{"compound": "Sc2SnC", "space_group": "R-3m", "method": "r2SCAN+D3(BJ)-ATM", "volume [Å³ per atom]": 18.1}
{"compound": "GeO2 (germanium dioxide)", "space_group": "Pnma", "method": "r²SCAN", "volume [Å³ per atom]": 10.1, "experiment": "GeO2 (P42/mnm): volume = 9.20 Å³/atom (diffraction)"}
{"compound": "W3S8O", "space_group": "Cmmm", "method": "MACE-MPA-0 (machine-learned potential)", "volume [Å³ per atom]": 25.8}
{"compound": "intermetallic V3Rh2Pt", "space_group": "P4/mmm", "method": "OFR2", "volume [Å³ per atom]": 13.5}